In2TeSe2 (R3m) / HSE06 / calculated least direct gap: 0.33 eV / calculated band gap with spin-orbit coupling: 0.00 eV
NbS2 (I4/m), (130) surface / PBEsol / surface energy: 0.4 J/m2
C3N2Zr5 (R-3m) / r2SCAN / density: 6.81 g/cm³ / energy above competing phases: 8 meV/atom / cohesive energy: 7.51 eV/atom / states at Fermi level: 0.21 per eV per atom
Cs4Ga4Se7Te (P1) / r2SCAN / shear modulus: 6 GPa / Young's modulus: 17 GPa
Nb10O23 (C2/m) / r2SCAN / density: 4.73 g/cm³ / energy above competing phases: 23 meV/atom / cohesive energy: 6.76 eV/atom
In2S4Zn (P4122) / r2SCAN+rVV10 / volume: 21 Å³/atom [expt.: In2S4Zn (R3m): volume = 22.65 Å³/atom (diffraction)]
Nd7O24Ru8Th(010) surface (Pm) / r2SCAN / surface energy: 1.6 J/m2
Co3Se4 (P-3m1) / r2SCAN+rVV10 / shear modulus: 40 GPa / Young's modulus: 102 GPa